Calculated properties

- NbZr3O8 (I4/mmm), at 6 GPa: PBE density of states within about 0.4 eV of the Fermi level 0.334 states/eV per atom
- trigonal Se4 Sn1 V1 (P3̄m1), -1.2% biaxial strain in the (0001) plane: LDA (remark: doubtful: the average over energy may be far from the value at the Fermi level itself, and can even change the other way) density of states within about 0.2 eV of the Fermi level 0.451 states/eV per atom
- trigonal Cd1 Cl2 (P3̄m1): LDA (remark: doubtful: it includes the strain energy of another functional's geometry) formation energy -1.2 eV/atom; vs lab value: Cd1 Cl2 (R-3m): formation enthalpy -389 kJ/mol (298 K)
- monoclinic Mg1 O2 Zn1 (C2): HSE06@PBE calculated band gap 3.7 eV; vs lab value: Mg1 O2 Zn1 (alloy, P63mc): band gap 4.5 eV (film)
- cubic Ag3 Al1 (Pm3̄m): PBE volume 17 Å³/atom
- orthorhombic Ge1 Si1 Ta1 Ti1 (Pmm2), +0.8% biaxial strain in the (010) plane: PET-OMAD-S (machine-learned potential) volume 16 Å³/atom
- O3 Pd1 Se1, two-dimensional structure, +1.5% biaxial strain in its plane: PBEsol ionization energy 5.4 eV
- fluorite-type CoSi₂, at 4.5 GPa: r2SCAN density of states within about 0.2 eV of the Fermi level 0.313 states/eV per atom, mean Fermi velocity 8.042 10⁵ m/s, melting point 1978 K; vs lab value: CoSi2 (CaF2 type, Fm-3m) at ambient pressure: melting point 1326 °C
- tetragonal Ge2 Hf1 O8 Zr1 (I4̄): PBE mean electron effective mass 0.87 m_e
- tetragonal Cs2 O12 Sr1 V4 (P4/mmm), at 3 GPa: PBEsol lattice constant a 7.786 Å, lattice constant c 5.468 Å, density 3.753 g/cm³, mean distance to the nearest neighbour 1.876 Å, shortest distance from V to its first shell of neighbours 1.642 Å, longest distance from V to its first shell of neighbours 1.780 Å; vs lab value: Cs2 O12 Sr1 V4 (P4/mmm) at ambient pressure: a = 7.916, c = 5.58 Å (diffraction)
- Mo2S3Se, sheet: LDA mean distance to the nearest neighbour 2.414 Å, height between the outermost atoms 3.595 Å, lattice constant a 3.140 Å, lattice constant b 5.647 Å, mean distance from the Mo site to its 6 nearest neighbours 2.442 Å
- Fe7Ni (P-6m2): MACE-MPA-0 (machine-learned potential) shear modulus (Hill average) 48.69 GPa, Young's modulus (Hill average) 113.5 GPa, elastic constant C11 163.4 GPa, elastic constant C12 60.69 GPa, elastic constant C13 -18.17 GPa, elastic constant C33 147.6 GPa
- CSiO4 (F-43m): PBEsol lowest optical phonon at the zone centre (negative if imaginary) -210.2 cm⁻¹
- orthorhombic Lu1 Sn2 V4 (Pnnm): PBE volume 19 Å³/atom
- Mo1 Se4 Ta1, two-dimensional structure, -2% uniaxial strain in its plane, at right angles to a shortest lattice vector: PBEsol work function 5.5 eV
- tetragonal Ca1 Li1 Mg2 (P4/mmm), +1.2% biaxial strain in the (001) plane: PBE lowest optical phonon at the zone centre (negative if imaginary) 141.4 cm⁻¹